Computed values

PBE gives chalcopyrite silver gallium telluride a theoretical energy band gap of 0.2 eV. When AgGaTe2 (I-42d) is measured, the band gap is 1.32 eV (chalcopyrite, direct). PBEsol predicts that the (111) silicon-I surface (hydrogen-terminated film, 15.8 Å thick) has a theoretical energy band gap of 0.9 eV. In the lab, bulk Si (diamond cubic, Fd-3m) shows a band gap of 1.12 eV (300 K, absorptance spectroscopy with Tauc analysis). HSE06@PBE gives the (10-10) trigonal Pb6S5Se surface (P-3m1, trigonal) (7.3 Å thick film) a theoretical energy band gap of 1.5 eV. PBEsol gives the (100) D022 niobium trialuminide surface (7.7 Å thick film) a theoretical energy band gap of 0.0 eV. Experimentally, bulk NbAl3 (phase not stated) has a band gap of 0 eV (metallic, no gap).